Calculated properties

compound & symmetry & system & functional & remark & calculated bandgap energy [eV] & lab value \\
\hline
Ag$_{2}$CdSiS$_{2}$Se$_{2}$ & Fmm2, #42 & - & DD-RSH-CAM+SOC & - & 1.87 & - \\
PbZn3Se4 & P-43m & on the lattice of PbZn3S4 & optB88-vdW & doubtful: the gap is so narrow that the bands may be crossed or inverted & 0.12 & - \\
wolframite-type GaTaO4 & P2/c & +1% uniaxial strain along [100] & DD-RSH-CAM & - & 6.42 & unstrained GaTaO4 (P2/c): band gap = 4.61 eV (powder, diffuse reflectance) \\
Si$_{3}$C & P$\bar{3}$m1, #164 & +1% uniaxial strain along [11-20] & HSE06 & - & 0.00 & - \\
Ag4Zn2Ga & Cmmm & - & r2SCAN & - & 0.00 & - \\
CuZn$_{2}$GaTe$_{4}$ & I$\bar{4}$2m, #121 & +1.6% biaxial strain in the (100) plane & HSE06 & - & 1.55 & - \\
NaNCO & Cmcm, #63 & - & GW (G₀W₀@PBE) & - & 7.96 & - \\
AuAgCu & Imm2, #44 & - & LDA & - & 0.00 & - \\
RbZnP & P6$_{3}$/mmc, #194 & - & DD-RSH-CAM & - & 1.64 & - \\
perovskite lanthanum yttriate & - & at 6 GPa & B3LYP & - & 6.67 & - \\
LiCdAlTe$_{3}$ & Cm, #8 & - & r2SCAN & - & 1.82 & - \\
boron nitride & Fmm2, #42 & - & evGW@r2SCAN & - & 5.66 & BN (h-BN, P63/mmc): band gap = 5.97 eV (approximate) \\